lithium plutonium fluoride Li$_{2}$PuF$_{8}$ [C2/m, #12] by r2SCAN -> mean atomic volume 12.3 Å³ per atom
KYTeSe [R3m, #160] by r²SCAN+rVV10 -> mean atomic volume 31.6 Å³ per atom
TlPuTeO6 [Ima2] by r²SCAN+U -> mean atomic volume 17.2 Å³ per atom
sodium calcium ruthenium oxide Na$_{3}$Ca$_{2}$RuO$_{6}$ [C2/m, #12] by r2SCAN -> mean atomic volume 12.5 Å³ per atom
Cs$_{3}$Pu$_{3}$SbSe$_{8}$ [R$\bar{3}$m, #166] by r²SCAN+rVV10 -> mean atomic volume 34.8 Å³ per atom
Ni$_{4}$As$_{3}$Se$_{5}$ [R3, #146] by r2SCAN -> mean atomic volume 17.0 Å³ per atom
Mg-Mn-Pt compound Mg$_{2}$MnPt$_{3}$ [Cmmm, #65] by r2SCAN -> mean atomic volume 15.2 Å³ per atom
potassium calcium actinium chloride KCaAcCl$_{6}$ [P$\bar{3}$1c, #163] by r²SCAN+rVV10 -> mean atomic volume 32.8 Å³ per atom
Sr2BiIrO6 [P21/c] by r2SCAN -> mean atomic volume 14.3 Å³ per atom
cesium thallium thorium chloride CsTlThCl$_{6}$ [P$\bar{3}$1c, #163] by r²SCAN+rVV10 -> mean atomic volume 35.5 Å³ per atom
lithium iron oxide Li$_{5}$FeO$_{4}$ [Pbca, #61] by r²SCAN+U -> mean atomic volume 9.5 Å³ per atom [lab value: volume = 9.72 Å³/atom (diffraction)]
rubidium titanium chloride Rb$_{3}$Ti$_{2}$Cl$_{9}$ [Cmc2$_{1}$, #36] by r²SCAN+U+rVV10 -> mean atomic volume 26.9 Å³ per atom
Pt2Cu3Zn6 [P1] by r2SCAN -> mean atomic volume 13.3 Å³ per atom
Cr$_{4}$Si$_{2}$O$_{7}$Br$_{2}$ [Pc, #7] by r²SCAN+U -> mean atomic volume 14.6 Å³ per atom
K4LiNp3O12 [Im-3m] by r2SCAN -> mean atomic volume 15.3 Å³ per atom
Eu-Cu-Ga compound EuCu$_{2}$Ga$_{3}$ [P6/mmm, #191] by r2SCAN -> mean atomic volume 16.9 Å³ per atom
barium calcium manganese nitride Ba$_{2}$CaMnN$_{4}$ [Pbca, #61] by r2SCAN -> mean atomic volume 17.6 Å³ per atom
C$_{7}$H$_{5}$NdO$_{7}$S [P$\bar{1}$, #2] by r²SCAN+rVV10 -> mean atomic volume 10.7 Å³ per atom [lab value: volume = 10.90 Å³/atom (293 K, diffraction)]
Zr-Ir-Pd compound Zr$_{6}$Ir$_{5}$Pd [P2/m, #10] by r2SCAN -> mean atomic volume 17.9 Å³ per atom
Rb2Ba2NpO6 [C2/m] by r²SCAN+U -> mean atomic volume 22.1 Å³ per atom
Sb$_{3}$As$_{2}$ [R$\bar{3}$m, #166] by r²SCAN+rVV10 -> mean atomic volume 25.0 Å³ per atom
sodium barium calcium nitride Na$_{7}$Ba$_{14}$CaN$_{6}$ [R$\bar{3}$c, #167] by r²SCAN+rVV10 -> mean atomic volume 41.6 Å³ per atom
M-fergusonite thulium orthoniobate by r2SCAN -> mean atomic volume 11.8 Å³ per atom
Y-Zn-Ga compound YZn$_{3}$Ga [I4mm, #107] by r2SCAN -> mean atomic volume 17.8 Å³ per atom
CuRhSe4 [P2/m] by r2SCAN -> mean atomic volume 20.7 Å³ per atom
Sr3Mg4Ge4 [Immm] by r2SCAN -> mean atomic volume 24.2 Å³ per atom
WO$_{2}$I$_{2}$ (tungsten(VI) dioxydiiodide) [P4/mmm, #123] by r²SCAN+rVV10 -> mean atomic volume 26.6 Å³ per atom
SrAu4Sn [C2/m] by r2SCAN -> mean atomic volume 23.0 Å³ per atom
CsNdZnSe3 [Cmcm] by r²SCAN+rVV10 -> mean atomic volume 31.1 Å³ per atom
C$_{16}$H$_{18}$Br$_{2}$N$_{2}$Zn [P2$_{1}$/m, #11] by r²SCAN+rVV10 -> mean atomic volume 10.7 Å³ per atom
C$_{16}$H$_{12}$I$_{2}$N$_{4}$ [P2$_{1}$/c, #14] by r²SCAN+rVV10 -> mean atomic volume 11.6 Å³ per atom
LuAm2TaO6 [P21/c] by r2SCAN -> mean atomic volume 13.7 Å³ per atom